Within PET-OMat-S+D3(BJ) (machine-learned potential), 1T-hafnium diselenide (+1% uniaxial strain along [0001]) is found to have an average lattice thermal conductivity at 300 K of 6.638 W m-1 K-1, an in-plane (⊥ c) lattice thermal conductivity at 300 K of 9.056 W m-1 K-1, a κL,c(300 K) of 1.802 W m-1 K-1 and a mean κ_lat of the monoisotopic crystal at T = 300 K of 6.713 W m-1 K-1.
Within DFT (PBEsol), Au₂InSb (space group Pm, monoclinic) is found to have a volume per atom of 21.4 Å^3/atom.
Within DFT (PBEsol), ordered Hg₀.₅Zn₀.₅Te (space group Cm, monoclinic) is found to have a volume per atom of 31.0 Å^3/atom.
C₂HfSi (space group P6₃mc, hexagonal) was studied in DFT (PBEsol) (remark: doubtful), where its static dielectric constant κ equals 18.8.
HfZrB4 (space group Immm) was studied in MACE-MPA-0 (machine-learned potential), where its minimum optical phonon frequency ω_min at the Γ point (imaginary modes negative) equals 177.1 1/cm.
Co₃Ni₂RuSc₆ (space group I4mm, tetragonal) was studied in DFT-LDA (remark: doubtful: it includes the strain energy of another functional's geometry), where its formation enthalpy equals -0.46 eV atom⁻¹.
Within TM, bismuth oxytelluride (space group I4/mmm, tetragonal) (-1.6% biaxial strain in the (001) plane) is found to have a volume per atom of 19.6 Å^3/atom.
CeFeGe₃ (space group I4mm, tetragonal) (-1% uniaxial strain along [001]) was studied in rev-vdW-DF2 (remark: doubtful: the average over energy may be far from the value at the Fermi level itself, and can even change the other way), where its DOS within ~0.2 eV of EF equals 1.604 states/eV per atom.
F₆HPbTl (space group P1, triclinic) was studied in r2SCAN meta-GGA, where its average electron effective mass equals 0.78 mₑ.
Within r2SCAN meta-GGA, HgPbSSe (space group P3m1, trigonal) (remark: without LO-TO splitting) is found to have a highest-frequency Γ mode without LO–TO splitting of 278 1/cm.
Within r2SCAN meta-GGA, AlBP₂ (space group R3m, rhombohedral) (at 1.5 GPa) is found to have a change in cell volume of -1.333 %.
Within HSE06 hybrid DFT, LuSiTi (space group P4/nmm, tetragonal) is found to have a volume per atom of 19.5 Å^3/atom.
In the lab, unstrained SiO2 (P42/mnm) shows a highest zone-centre phonon of 966.2 cm⁻¹ (Raman). Within SevenNet-0+D3(BJ) (machine-learned potential), SiO2 (space group C2) (-2.4% biaxial strain in the (010) plane, other dimensions held) (remark: without LO-TO splitting) is found to have a highest-frequency Γ mode without LO–TO splitting of 1175 1/cm.
B2NP (space group P-4m2) (-1% uniaxial strain along [001]) was studied in GFN1-xTB (tight binding), where its E(ε) − E(0) equals 1.080 meV atom⁻¹ and its σ (uniaxial, tension positive) equals -3.883 GPa.
SeSnTe₃Ti (space group P3m1, trigonal) was studied in r2SCAN meta-GGA, where its DOS within ~0.2 eV of EF equals 0.534 states/eV per atom.
Measurements on TeBiI (P3m1) find a thermal conductivity of 1 W/(m K) (polycrystal, 300 K, less the electrons' part, laser flash with Dulong-Petit heat capacity) and a thermal conductivity of 0.86 W/(m K) (in the basal plane, 295 K, less the electrons' part). Within PET-MAD-S 1.6+D3(BJ) (machine-learned potential), TeBiI (space group P3m1) is found to have an average lattice thermal conductivity at 300 K of 2.241 W m-1 K-1, an in-plane (⊥ c) lattice thermal conductivity at 300 K of 3.011 W m-1 K-1, a κL,c(300 K) of 0.699 W m-1 K-1 and a mean κ_lat of the monoisotopic crystal at T = 300 K of 2.258 W m-1 K-1.